DFT results

We ran DFT (LDA) on As₂SSc₃ [No. 71] (-1% (100) biaxial strain) and found that its cell volume per atom is 18 Å3/atom. We ran DD-r2SCANH on Ag₃NbSe₂Te₂ [No. 35] and found that its theoretical energy band gap is 2.1 eV. When Ag₂CaInS₄ [No. 121] is calculated with DFT-r2SCAN, the density of states within about 0.2 eV of the Fermi energy is 0.158 states/eV per atom. When SrNiAu2 [R3m] is calculated with DFT-HSE06 (remark: without LO-TO splitting), the highest phonon wavenumber at q = 0 (without LO–TO splitting) is 193 cm-1. In the lab, unstrained Ru (P63/mmc) shows a volume of 13.57 Å³/atom (diffraction). We ran GFN1-xTB (tight binding) on hcp Ru [P63/mmc] (+3% uniaxial strain along [0001]) and found that its cell volume per atom is 14 Å3/atom. We ran SOGGA on AgIn₂Ir [No. 47] and found that its enthalpy of formation is 0.0 eV per atom. When BiPSe2I2 [Pm] is calculated with PBEsol+D3, the cell volume per atom is 30 Å3/atom. When Ga₃InSb₄ [No. 156] is calculated with PET-MAD-S 1.6 (machine-learned potential), the enthalpy of formation is -0.2 eV per atom. When Al₅GaP₅Sb [No. 156] is calculated with DFT-PBEsol, the K0 is 77 GPa. When Cl₆PoRb₂ [No. 87] is calculated with DFT-PBEsol (remark: without LO-TO splitting), the highest phonon wavenumber at q = 0 (without LO–TO splitting) is 281 cm-1. When Cd2HgMg2S5 [R3m] is calculated with DFT-PBEsol, the cell volume per atom is 24 Å3/atom. We ran BEEF-vdW on MgS₂Zn [No. 8] and found that its enthalpy of formation is -1.2 eV per atom. We ran DFT-PBEsol on Au₂Li₂S₄Ti [No. 121] and found that its K0 is 38 GPa. When F₅InKRb [No. 47] is calculated with HISS+SOC, the theoretical energy band gap is 7.9 eV. When La3YAl8 [P3m1] is calculated with DFT-HSE06, the density of states within about 0.4 eV of the Fermi energy is 0.500 states/eV per atom. We ran PET-OMat-S (machine-learned potential) on Ag₂CdS₄Zr [No. 82] and found that its enthalpy of formation is -0.7 eV per atom. When Zr2VZn [P4/mmm] is calculated with DFT-r2SCAN, the ρλ figure of merit for basal-plane transport is 7.868 10⁻¹⁶ Ω m² and the (ρλ)_c is 12.86 10⁻¹⁶ Ω m². When AlCuSr₂ [No. 160] is calculated with MACE-MPA-0 (machine-learned potential), the enthalpy of formation is -0.1 eV per atom. When O₅SiSr₃ [No. 215] is calculated with MACE-MPA-0+D3(BJ) (machine-learned potential), the frequency of the lowest Γ-point optical mode (negative values denote imaginary frequencies) is 82.18 cm-1. When La2CuZnAl6 [P4mm] is calculated with LAK, the enthalpy of formation is -0.5 eV per atom. We ran r2SCAN+SOC on CdPbSSe [No. 160] and found that its electron effective mass m* is 0.60 m_e. When CaI₆MgRb₂ [No. 6] is calculated with MVS, the electron effective mass m* is 0.56 m_e. We ran PET-MAD-S 1.6 (machine-learned potential) on CaF₈Pb₃ [No. 221] and found that its K0 is 75 GPa. When Cd4HgZnSe6 [P3m1] is calculated with DFT-r2SCAN (remark: without LO-TO splitting), the highest phonon wavenumber at q = 0 (without LO–TO splitting) is 221 cm-1. When Ag₈CuNi [No. 65] (under biaxial strain of +3% in the (001) plane, other dimensions fixed) is calculated with DFT-r2SCAN, the density of states within about 0.2 eV of the Fermi energy is 0.311 states/eV per atom, the strain energy is 19.37 meV/atom and the mean in-plane normal stress in the tension-positive convention is 5.931 GPa. We ran DFT-HSE06 on PbSe₂ [No. 227] (remark: doubtful) and found that its theoretical energy band gap is 0.3 eV. When Ca₄MgS₂Te₃ [No. 44] is calculated with DFT-r2SCAN, the cell volume per atom is 28 Å3/atom. We ran DFT-r2SCAN on O₆PbSnTi₂ [No. 38] (under biaxial strain of +3.6% in the (001) plane, other dimensions fixed) and found that its static εr is 39. We ran optB86b-vdW on CN₂Nb₃V [No. 71] and found that its density of states within about 0.2 eV of the Fermi energy is 0.549 states/eV per atom. We ran DFT-PBEsol on SbTiZn₂ [No. 123] and found that its enthalpy of formation is -0.1 eV per atom. When GeMoSi [No. 43] is calculated with PBEsol+DMFT, the max. long-lived d moment (PM state) is 0.055 μ_B, the largest instantaneous d-shell magnetic moment is 1.711 μ_B and the quasiparticle mass renormalization is 1.069. When AsNbPTa [No. 7] (under biaxial strain of +1.5% in the (010) plane, other dimensions fixed) is calculated with SevenNet-l3i5 (machine-learned potential), the frequency of the lowest Γ-point optical mode (negative values denote imaginary frequencies) is 92.44 cm-1.